compound & space group & system & functional & remark & result & lab value \\
\hline
Y₂OIBr & C2/m & - & HSE06+D3(BJ) & - & calculated E$_{g}$^dir 0.579 eV & - \\
Mg$_{2}$HfZrN$_{4}$ & No. 10 & biaxial ε$_{∥}$ = +2%, (001) plane & r2SCANh & - & calculated E$_{g}$^dir 2.118 eV & - \\
CuLuTe$_{2}$ & No. 166 & - & WC & doubtful: the gap is so narrow that the bands may be crossed or inverted & calculated E$_{g}$^dir 0.922 eV & - \\
SrCaTi$_{4}$O$_{10}$ & No. 1 & -3% biaxial strain in (100), no Poisson relaxation & WC & - & calculated E$_{g}$^dir 2.985 eV & - \\
BeHg2SeTe2 & Imm2 & - & HSE06 & - & calculated E$_{g}$^dir 0.793 eV & - \\
orthorhombic magnesium silicon nitride & No. 33 & under uniaxial strain of +1.6% in the [001] direction & DD-RSH-CAM & - & calculated E$_{g}$^dir 6.716 eV & MgSiN2 (Pna21): smallest direct gap = 6.35 eV (film, optical transmittance) \\
NaGaGeO$_{4}$ & No. 82 & - & HSE06 & - & calculated E$_{g}$^dir 5.248 eV; directionally averaged hole effective mass (harmonic mean) 2.456 m0 & - \\
InGaAlAs$_{3}$ & No. 156 & - & GW (G0W0@PBE) & - & calculated E$_{g}$^dir 0.829 eV & - \\
Te2Se & R3m & at 1.5 GPa & HSE06+D3 & - & calculated E$_{g}$^dir 0.936 eV & - \\
NaBaTiBiO₆ & No. 216 & - & HSE06 & doubtful: two programs disagree under PBEsol & calculated E$_{g}$^dir 2.367 eV & - \\
1T-platinum disulphide & - & +3% biaxial strain in (10$\bar{1}$0), no Poisson relaxation & r2SCAN+D3(BJ) & - & calculated E$_{g}$^dir 1.039 eV & - \\
Bi$_{2}$SSe$_{2}$ & No. 12 & - & CAM-B3LYP & - & calculated E$_{g}$^dir 3.366 eV & - \\
YLiO$_{2}$ & No. 194 & - & LDA & - & calculated E$_{g}$^dir 3.325 eV & - \\
post-perovskite MgGeO3 & Cmcm & - & DD-PBE0 & - & calculated E$_{g}$^dir 5.643 eV & MgGeO3 (Pbca): optical gap = 5.68 eV (polycrystal, 295 K, diffuse reflectance) \\
C$_{4}$S$_{6}$ & No. 14 & P = 1.5 GPa & DSH & - & calculated E$_{g}$^dir 2.498 eV & - \\
C6H2F4O2 & P21/c & +3% biaxial strain in the (010) plane & rVV10 & - & calculated E$_{g}$^dir 2.691 eV & - \\